compound	symmetry	system	method	remark	result	measured
Lu<sub>2</sub>NCl<sub>2</sub>	P-3m1	-	r²SCAN+rVV10, from the optical spectrum	-	Drude plasma energy ħω_p 3.71 eV	-
Hg(OH)F	P2<sub>1</sub>2<sub>1</sub>2<sub>1</sub>	-	the Wannier-Mott model (on r²SCAN's masses and permittivity)	-	Wannier exciton Bohr radius a<sub>X</sub> 3.2 Å; exciton binding energy in the hydrogenic Wannier model 0.652 eV	-
NaBaTeF	P4/nmm	-	DFT (r2SCAN)	-	ion-clamped dielectric constant 4.14; lowest optical phonon frequency 61 cm-1; maximum zone-center phonon frequency with LO-TO splitting 301 cm-1; Na vibrational wavenumber (in phase with its own images) 172 cm-1	-
Rb2PdC2	Pbcn	-	r²SCAN+rVV10	-	calculated VBM–CBM gap 1.91 eV	Rb2PdC2 (P-3m1): optical gap 2.77 eV (at the absorption edge's inflection point, at an unstated temperature, by diffuse reflectance, on a powder)
Li<sub>2</sub>CaHg	Fm-3m	-	r²SCAN+rVV10	-	V/N 20.9 Å³ per atom	-
Sc<sub>2</sub>NiZn	Fm-3m	-	DFT (r2SCAN)	-	V/N 17.0 Å³ per atom	-
ZnBN	P-3m1	-	r²SCAN+rVV10	-	spectral width of the transparent region above the lowest plasmon frequency 0.20 eV; hyperbolic bandwidth 1.34 eV; C* (CIE L*C*h) 17; color coordinate L* 69; a* -6; b* color value (+ yellow, − blue) -16	-
CsLi2BaCl5	P4/mmm	-	r²SCAN+rVV10	-	ε<sub>s</sub> 8.0	-
Ga<sub>2</sub>Se<sub>5</sub>	I4/m	-	hybrid DFT (HSE06)	-	calculated VBM–CBM gap 2.30 eV	-
Sc3Mo2Sn3Si	P63/mcm	-	a learned potential, quasi-harmonic to first order, on a structure that the potential relaxed and DFT didn't	-	mean linear thermal expansivity at 300 K calculated with a machine-learned force field (MLFF) 10.0 10⁻⁶/K; average coefficient of linear thermal expansion between 300 and 1000 K from a machine-learned interatomic potential 10.5 10⁻⁶/K; thermodynamic Grüneisen parameter at 300 K computed with a machine-learned interatomic potential 1.77; thermal pressure coefficient at 300 K from a machine-learning potential 3.60 MPa/K; lattice thermal expansion coefficient (1/a)(da/dT) at 300 K with an ML potential 10.0 10⁻⁶/K; b-axis CTE at 300 K (ML potential) 10.0 10⁻⁶/K	-
Sr<sub>4</sub>Ni<sub>2</sub>Ge	P-3m1	-	DFT (r2SCAN)	-	ρ<sub>calc</sub> 3.76 g/cm3; E<sub>coh</sub> 3.14 eV atom⁻¹	-
Li<sub>2</sub>BeH<sub>4</sub>	Pmn2<sub>1</sub>	-	DFT (r2SCAN)	-	enthalpy of formation -0.35 eV atom⁻¹	-
Ba<sub>2</sub>InSbSe<sub>5</sub>	Cmc2<sub>1</sub>	-	r²SCAN+rVV10	-	ρ<sub>calc</sub> 5.59 g/cm3; energy relative to competing phases -11 meV atom⁻¹; E<sub>coh</sub> 4.00 eV atom⁻¹	Ba2InSbSe5 (orthorhombic): density 5.65 g/cm³ (153 K, calculated from X-ray cell)
PN	Pnma	-	a calculation of effective masses (r²SCAN on HSE06's structure, without spin-orbit coupling)	-	hole effective mass in the lightest direction 0.39 m_0; effective hole mass m<sub>h</sub>* along the direction of largest mass 4.03 m_0; VB1–VB2 splitting at the VBM 0.71 eV; minimum energy separation to the next conduction band for states near the CBM 0.06 eV; smallest energy separation to the next band among states near the valence band maximum 0.39 eV	-
CaHF	P-62m	-	DFT (r2SCAN)	-	V/N 12.4 Å³ per atom	-
KBe<sub>2</sub>Sb<sub>2</sub>	I4/mmm	-	DFT (r2SCAN)	-	bulk resistivity at room temperature 34.4 μΩ cm	-
Hf<sub>2</sub>Ge	I4/mcm	-	phonons alone in PBEsol, at 300 K	-	electronic mean free path ℓ at T = 300 K 9.1 nm	-
ScNiAs	F-43m	-	r²SCAN+rVV10, from the elastic constants	-	v<sub>L</sub> (polycrystal) 6.17 km/s; polycrystalline shear wave velocity v<sub>s</sub> 3.55 km/s; elastic Debye temperature 465 K	-
K4MgZnO4	Pban	temperature: 300	DFT (r2SCAN)	-	r2SCAN Boltzmann-transport lattice thermal conductivity κ<sub>l</sub> along the best-conducting direction at 300 K 2.39 W/mK; isotropic average of the lattice thermal conductivity tensor at 300 K without isotopic disorder (phonon Boltzmann equation, r2SCAN meta-GGA) 1.65 W/mK; four-phonon (4ph) share of scattering among the phonons responsible for heat transport at 300 K from the Peierls–Boltzmann equation in r2SCAN 18 %; MFP below which phonons contribute 50% of κ<sub>lat</sub> at 300 K (r²SCAN, BTE) 2.7 nm	-
Li<sub>3</sub>Cu<sub>3</sub>V<sub>2</sub>Se<sub>8</sub>	R3m	-	DFT (r2SCAN)	-	effective hole mass m<sub>h</sub>* along the direction of largest mass 2.655 m_0; VB1–VB2 splitting at the VBM 0.00 eV; electron Fermi surface complexity factor 2.6	-
SrGe<sub>2</sub>S<sub>5</sub>	Fd-3m	-	r²SCAN+rVV10	-	magnetic moment per atom 0.00 μB per atom	-
KCaAsO<sub>3</sub>	P2<sub>1</sub>3	-	a learned potential, at 300 K with vibrations, on a structure that the potential relaxed and DFT didn't	-	MLIP atomic volume at 300 K with phonon contributions 17.98 Å³ per atom	-
WCoP	Pnma	-	DFT (r2SCAN)	-	ρ<sub>calc</sub> 12.68 g/cm3; energy relative to competing phases 7 meV atom⁻¹; E<sub>coh</sub> 5.73 eV atom⁻¹; density of states at the Fermi energy 0.37 per eV per atom	-
NaInTe<sub>2</sub>	I4/mcm	-	r²SCAN+rVV10 with independent particles and HSE06's gap, where absorption reaches 1 per μm	by direct transitions alone, 1.00 eV above the indirect gap	photon energy at which the absorption coefficient reaches 1 μm⁻¹ 2.35 eV	-
Na<sub>2</sub>Al<sub>2</sub>O(BO<sub>3</sub>)<sub>2</sub>	P-31c	-	DFT (r2SCAN)	-	enthalpy of formation -2.77 eV atom⁻¹	-
Cu<sub>5</sub>Sn	R32	wavelength: 633, thickness: 10	PBE, from the optical spectrum	-	Drude plasma energy ħω_p 6.62 eV	-
NbFeAs	F-43m	-	hybrid DFT (HSE06)	-	calculated VBM–CBM gap 1.35 eV	-
YPO<sub>4</sub>	Cmcm	-	DFT (r2SCAN)	-	V/N 13.4 Å³ per atom	YPO4 (I41/amd): volume 11.90 Å³/atom (diffraction)
TaNbW	I4mm	-	DFT (r2SCAN)	-	hyperbolic bandwidth 0.00 eV; C* (CIE L*C*h) 2; color coordinate L* 78; a* 1; b* color value (+ yellow, − blue) 1; smallest principal plasma frequency ħω_p 6.01 eV	-
Cs<sub>2</sub>MgBr<sub>4</sub>	Pnma	window: 120 400	DFT (r2SCAN)	-	wavenumber of the most intense Raman band in the 120–400 cm⁻¹ region 165 cm-1; dS/dΩ of the strongest Raman line within 120–400 cm⁻¹ 50.3 10⁻⁹ per cm and steradian; total Raman efficiency S<sub>tot</sub> in the 120–400 cm⁻¹ window without LO lines 53.0 10⁻⁹ per cm and steradian; area of the most intense Raman band in the 120–400 cm⁻¹ range as a percentage of the full-spectrum area 49 %; frequency of the highest optical mode at q = 0 neglecting LO–TO splitting 328 cm-1	-
β-Mg<sub>3</sub>As<sub>2</sub>	-	start: r²SCAN	G₀W₀@r²SCAN	-	minimum direct G0W0 band gap (r2SCAN starting point) 2.11 eV; lowest direct bandgap relative to the fundamental bandgap (one-shot GW from r2SCAN) 0.14 eV	Mg3As2 (cubic, Ia-3): band gap 2.6 eV
TlPbCl<sub>3</sub>	Cmcm	-	DD-r²SCANH with spin-orbit coupling	-	calculated VBM–CBM gap 3.95 eV	-